According to DFT (PBEsol), a neutral C_{i} center in Fe3CoSi4 [#146] (32-atom cell) has a density of states N(E) averaged over approximately E_F ± 0.4 eV of 0.607 states/eV per atom, a spin polarisation in the vicinity of the Fermi level of -15.17 %, a cell spin magnetic moment of 7.897 μ_B and a largest local magnetic moment (spin contribution) of 0.615 μ_B.
At the r2SCAN meta-GGA level, Cd2Zn4S2Te3Se [#8] shows a m_h* (harmonic average over directions) of 0.262 m_e and a ΔE_mix vs. P3m1 CdZn2STe2 and P3m1 CdZn2SSe2 of 5.625 meV per atom.
At the N12-SX level, a (100) film of BaCuSF (about 8 Å thick) shows an EA of 1.33 eV.
According to PBEsol+SOC, a Pt_{In} center in alpha′-Ag3In (1 in 8) (remark: doubtful) has a substitutional energy of 0.23 eV.
According to DD-RSH-CAM, beta-Y2Si2O7 has a calculated widest band gap in the vicinity of the Fermi level of 8.722 eV and a calculated E_gap (HOMO-LUMO) of 8.722 eV.
At the DFT (PBEsol) level, Hf6Fe5Co [#71] shows a calculated band-gap energy of 0.00 eV.
According to DFT (PBEsol), a neutral Va_{In} center (site 3 of 4) in In2Ga2PSb3 [#8] (48-atom cell, from the pure elements) (remark: doubtful) has an E_f of 1.19 eV.
According to HSE12s, a (0001) film of Mg3Bi2 (about 14 Å thick, with Sb for the outermost Bi) has a calculated min. direct gap of 0.683 eV.
At the r2SCAN meta-GGA level, a neutral Zr_{V} center in Zr3V2C5 [#12] (30-atom cell, from the pure elements) shows an E_f of -1.14 eV.
At the r2SCAN meta-GGA level, Zr4CN3(1 1 0) surface [#123] (6.9 Å film) shows a calculated band-gap energy of 0.00 eV.
When FeVO4 (P-1) is measured, the ordered moment is 4.51 μB (for Fe, the largest of three sites, along the ellipse's major axis, at 2 K, by neutron diffraction). When FeVO4 (phase I, P-1) is measured, the band gap is 2.1 eV. At the HSE06 hybrid DFT level, FeVO4 [#74] shows a calculated widest band gap in the vicinity of the Fermi level of 2.958 eV, a calculated E_gap (HOMO-LUMO) of 2.958 eV and a largest local magnetic moment (spin contribution) of 4.182 μ_B.
At the DFT (PBEsol) level, a neutral H interstitial in CsSnGaF6 [P1] (27-atom cell) shows a calculated widest band gap in the vicinity of the Fermi level of 2.119 eV and a calculated E_gap (HOMO-LUMO) of 0.663 eV.
At the HSE06 hybrid DFT level, Zn3SSe2(1 0 0) surface [#119] (5.9 Å film) shows an ionization energy of 6.35 eV.
According to rMS-RPBEl, a neutral Pt_{i} center in La3RhPt2Sn3 [#157] (27-atom cell, from the pure elements) (remark: doubtful: it includes the strain energy of another functional's geometry) has an E_f of 1.65 eV.
At the HSE06 hybrid DFT level, Mn3Pd7(1 0 0) surface [#12] (6.8 Å film) (remark: not the ground state) shows a density of states N(E) averaged over approximately E_F ± 0.2 eV of 0.405 states/eV per atom, a spin polarisation in the vicinity of the Fermi level of -37.48 % and a largest local magnetic moment (spin contribution) of 4.500 μ_B.
At the revTPSS level, a C_{Ge} center in ordered Si0.5Sn0.375Ge0.125 [#215] (1 in 4) shows a density of states N(E) averaged over approximately E_F ± 0.4 eV of 0.077 states/eV per atom.
According to r2SCAN meta-GGA, Fe substituting for Zn (site 1 of 2) in Zn3V2O8 [Cmce] (1 in 6) has a cell spin magnetic moment of 4 μ_B and a largest local magnetic moment (spin contribution) of 3.476 μ_B.
According to EAM (force field), Pt6Ni2Al [#12] has a mean atomic volume of 14.0 Å3/atom.
At the MACE-MPA-0 (machine-learned potential) level, La6As2SbBiP2 [#12] shows a Voigt–Reuss–Hill shear modulus of 38.24 GPa, an E_Hill of 93.91 GPa, a highest zone-center phonon frequency of the computed cell of 217.3 cm-1, a ΔE_mix vs. C2/m La6As2SbBi3 and C2/m La6As2SbP3 of 39.02 meV per atom, a Voigt-Reuss-Hill Poisson ratio ν_VRH of 0.228 and a speed of sound (longitudinal, polycrystalline) of 4.214 km s⁻¹.
According to SevenNet-0 (machine-learned potential), Ti4NiPt3Ge4 [#215] has a B_0 of 134 GPa.
According to r2SCAN meta-GGA, a Ni_{Co} center (site 1 of 2) in FeCo6Ge [#187] (1 in 18) has a cell spin magnetic moment of 37.49 μ_B and a largest local magnetic moment (spin contribution) of 2.986 μ_B.
At the DFT (PBEsol) level, MoPt2-type WPt2(0 1 0) surface (3.9 Å film) shows a surface energy per unit area of 3.00 J/m2.
At the HSE06 hybrid DFT level, a neutral Rh_{Mo} center in ordered W0.5Mo0.5Rh [#25] (32-atom cell) shows a density of states N(E) averaged over approximately E_F ± 0.4 eV of 0.549 states/eV per atom.
At the DFT-LDA level, TiCo2Ni3Al4 [P4mm] shows a density of states N(E) averaged over approximately E_F ± 0.4 eV of 0.666 states/eV per atom.
At the PET-MAD-S 1.6 (machine-learned potential) level, MgYCu [#189] shows an elastic modulus C44 of 39.74 GPa, a Voigt-Reuss-Hill Poisson ratio ν_VRH of 0.312, a speed of sound (longitudinal, polycrystalline) of 4.380 km s⁻¹, a polycrystalline transverse sound velocity of 2.290 km s⁻¹ and a θ_D from the mean sound velocity of 275.0 K.
According to r2SCAN meta-GGA, a Mn_{Ga} center in chalcopyrite CuGaTe2 (1 in 10) has a substitutional energy of 0.05 eV.
At the DFT-LDA level, a (100) film of Ru4Ni3 (about 8 Å thick ({221} on the underlying cubic axes)) shows a work function of 4.67 eV.
At the HSE06 hybrid DFT level, Ba2Ga3Si(11-20) surface [#187] (4.3 Å film) (remark: doubtful: it includes the strain energy of another functional's geometry) shows a surface energy per unit area of 0.72 J/m2.
At the MACE-MPA-0 (machine-learned potential) level, Pb substituting for Sc in Sc2CdSe4 [I41/amd] (1 in 8) shows a substitutional energy of 3.56 eV.
As measured, HfPo (P63/mmc) has a volume of 23.95 Å³/atom (diffraction). According to r2SCAN meta-GGA, HfPo [#225] has a mean atomic volume of 27.1 Å3/atom.
At the DFT-LDA level, the (11-20) surface of NiCuSn6 [R-3] (9.3 Å film) (remark: doubtful) shows a density of states N(E) averaged over approximately E_F ± 0.2 eV of 0.371 states/eV per atom.
At the DFT (PBEsol) level, CuBiO3 [P21/c] shows a ΔH_f of -0.86 eV per atom.